Calculated properties

A two-dimensional structure of CaC12 [P6/mmm] (3 layers) was studied in DFT-LDA, where its computed band gap equals 0.00 eV. When bulk CaC12 (simple cubic) is measured, the band gap is 0 eV (a metal, no gap). Within DFT (PBEsol), BaSr2S3 [C2/c] is found to have a V/N of 28.3 Å3/atom. a (010)-oriented Ta3MoAs3P surface [Cm] (8.4 Å film) was studied in r²SCAN+SOC, where its workfunction equals 4.81 eV. Within DD-RSH-CAM, Y on the Ca site in cubic calcium metasilicate perovskite (25% Y) is found to have a computed gap between the highest occupied and lowest unoccupied levels of 0.000 eV. Ti5Co4Al [P4/mmm] was studied in DFT (PBEsol), where its ΔHf equals -0.39 eV/atom. Within r2SCAN meta-GGA, Ti5Nb3C2N6 [Pm] is found to have an a-axis length of 5.314 Å, a lattice constant b of 3.057 Å and a c lattice constant of 10.13 Å. AlZn5SeTe5 [P1] (close pair) was studied in DFT (PBEsol) (remark: doubtful), where its defect pairing energy (negative when pairing is favourable) equals -0.756 eV. Within r2SCAN meta-GGA, Mg2GeO4 (magnesium orthogermanate) [Pbam] (remark: doubtful: this method may have relaxed the cell to another structure than the given one) is found to have a V/N of 9.5 Å3/atom. In experiments on Mg2GeO4 (Fd-3m), the volume is 10.01 Å³/atom (diffraction). Within rev-vdW-DF2, the (11-20) surface of GaAlBi2 [R3m] (11.2 Å film) is found to have an E_vac − E_VBM of 4.37 eV. Within MS-PBEl, a (110)-oriented MnFeAs surface [F-43m] (9.6 Å film) (remark: doubtful) is found to have a workfunction of 4.23 eV. Within HSE06+D3(BJ), a sheet of VSnPtSe6 [Cm] (1 layer) (remark: doubtful) is found to have an E_vac − E_VBM of 5.76 eV. Vanadium on the Zr site in ZrTeSe4 [P2/m] (1 in 4) was studied in rev-vdW-DF2, where its total spin magnetic moment of the cell equals 0.999 μB and its maximum site-projected spin moment equals 1.174 μB. Ca on the Ba site in BaLaZn4 [P6/mmm] (11.1% Ca) was studied in r²SCAN+SOC, where its density of states within about 0.4 eV of the Fermi energy equals 0.691 states/eV per atom. Within r2SCAN meta-GGA, neutral antisite Mn on the Sb sublattice in Hf5MnSb2 [C2/c] (32-atom cell) is found to have a density of states within about 0.4 eV of the Fermi energy of 0.747 states/eV per atom, a DOS spin polarization near EF of 14.60 % and a maximum site-projected spin moment of 3.488 μB. A neutral Sb-on-Cu antisite in Cu4InSb [F-43m] (24-atom cell, from the pure elements) was studied in r²SCAN+rVV10+SOC (remark: doubtful), where its defect formation energy equals 1.31 eV. A two-dimensional structure of InGa5Se2S4 [Cm] (2 layers) was studied in rVV10, where its hole effective mass (harmonic mean over directions) equals 4.040 mₑ. Within r2SCAN meta-GGA, a (11-20)-oriented surface of LaSeF (lanthanum fluoride selenide) [P63/mmc] (4.2 Å film) is found to have an E_vac − E_VBM of 6.18 eV. Neutral antisite Ga on the Se sublattice (site 1 of 3) in ordered In0.25Ga0.75Se0.75S0.25 [R3m] (32-atom cell) was studied in mBEEF (remark: doubtful: the moment doesn't fit the electron count, so bands are partly filled on this k-mesh), where its total spin magnetic moment of the cell equals 0.778 μB and its maximum site-projected spin moment equals 0.168 μB. Within HSE06 hybrid DFT, a neutral Co-on-Cu antisite (next to 10 Co and 2 Cu) in Co5NiCu2 [Pmm2] (32-atom cell, from the pure elements) (remark: doubtful: it includes the strain energy of another functional's geometry) is found to have a defect formation energy of -0.67 eV. Within r2SCAN meta-GGA, Zn on the Ni site (next to 3 Ga, 1 La, 3 Ni and 3 Y) in LaYNi4Ga2 [P-6m2] (1 in 16) is found to have an a-axis length of 4.153 Å, a c lattice constant of 9.326 Å and an atomic volume change ΔΩ/Ω0 of 0.922 %. Within r2SCAN meta-GGA, neutral antisite Ru on the Al sublattice (site 2 of 6) in Ru4IrNiAl6 [P4mm] (48-atom cell) is found to have a density of states within about 0.4 eV of the Fermi energy of 0.462 states/eV per atom, a DOS spin polarization near EF of -1.86 %, a total spin magnetic moment of the cell of 2.018 μB and a maximum site-projected spin moment of 1.494 μB. The (110) surface of Mg2C [Fm-3m] (15.3 Å film) was studied in SCAN, where its E_vac − E_VBM equals 4.11 eV. Within r2SCAN meta-GGA, Y15RuO24 [R-3] is found to have an a-axis length of 14.89 Å and a c lattice constant of 9.156 Å. Within r2SCAN meta-GGA, YNi4Ga6 [P-6m2] is found to have an a-axis length of 6.867 Å and a c lattice constant of 3.896 Å. a (100)-oriented SrAuCuGe2 surface [I-4m2] (4.3 Å film) was studied in HSEsol, where its computed band gap equals 0.00 eV. Within N12-SX, BaSrMgAs2 [Cmc21] is found to have a computed band gap of 1.54 eV. Within HISS, fluorite-type AuIn2 (remark: doubtful) is found to have a density of states within about 0.4 eV of the Fermi energy of 0.261 states/eV per atom. Within r²SCAN+rVV10, Li on the Au site in δ-AuSn [P63/mmc] (1 in 16) (remark: doubtful) is found to have a density of states within about 0.4 eV of the Fermi energy of 0.301 states/eV per atom. Within PET-OMAD-S (machine-learned potential), ScAgGa [P-6m2] is found to have a Hill shear modulus of 46.48 GPa, an isotropic Young's modulus in the Voigt–Reuss–Hill (VRH) scheme of 119.0 GPa, a C11 of 183.8 GPa, a C12 of 73.16 GPa, a C13 of 50.36 GPa and a C33 of 120.5 GPa. Within r²SCAN+SOC, Cu substituting for Pd in Mg2YPd [Cmcm] (1 in 6) (remark: doubtful: it includes the strain energy of another functional's geometry) is found to have a substitutional energy of 1.44 eV. SrCaO4 [C2/m] was studied in r2SCAN meta-GGA (remark: doubtful: it relaxed to a cell whose proportions differ from the given one's by over 8%), where its ΔHf equals -2.09 eV/atom. Within r2SCAN meta-GGA, a neutral vacant Zn site (site 1 of 2) in ordered Cd0.4Hg0.2Zn0.4S [Cm] (30-atom cell, from the pure elements) is found to have a defect formation energy of 4.48 eV.